Computed values

Compound  Symmetry  Case  observed  Theory  Remark  Result
Cu2AsTe  P-6m2  -  -  DFT (r2SCAN)  -  crystal density 7.555 g/cm3; average nearest-neighbour interatomic distance 2.545 Å; lattice constant a 4.004 Å; unit-cell parameter c 5.219 Å; mean Cu-site bond distance (CN = 8) 2.644 Å
MgPt2In  P4/mmm  -  -  hybrid DFT (HSE06)  without LO-TO splitting  highest Γ-point phonon frequency 281 cm-1
B1 hafnium carbide  -  -  shear modulus 193 GPa (B1 NaCl), Young's modulus 460 GPa, C11 500 GPa, C12 114 GPa (B1 NaCl, 298 K), C44 180 GPa  DFT (r2SCAN)  -  N(E) within ~0.2 eV of E_F 0.117 states/eV per atom; G_VRH 199.4 GPa; VRH Young's modulus 473.8 GPa; elastic constant C11 536.7 GPa; elastic constant C12 111.6 GPa; elastic constant C44 191.0 GPa
Hf2Mo  I4/mmm  on the lattice of Nb2Mo  -  r²SCAN+SOC  -  computed E_g 0.0 eV
Sr2CaPd3Si6  C2/m  -  -  optB86b-vdW  doubtful: it includes the strain energy of another functional's geometry  E_f -0.6 eV/atom
MgCd3SeTe3  Pmm2  ε_[010] = -1%, uniaxial  -  hybrid DFT (HSE06)  -  computed E_g 1.7 eV
Cd2Sn2AsP2Sb  C2  -  -  DFT (r2SCAN)  -  computed E_g 0.3 eV
AcAg2BSe3S  P1  -  -  SevenNet-0 (machine-learned potential)  -  aggregate shear-wave velocity V_S 1.611 km s⁻¹; θ_D^el 190.3 K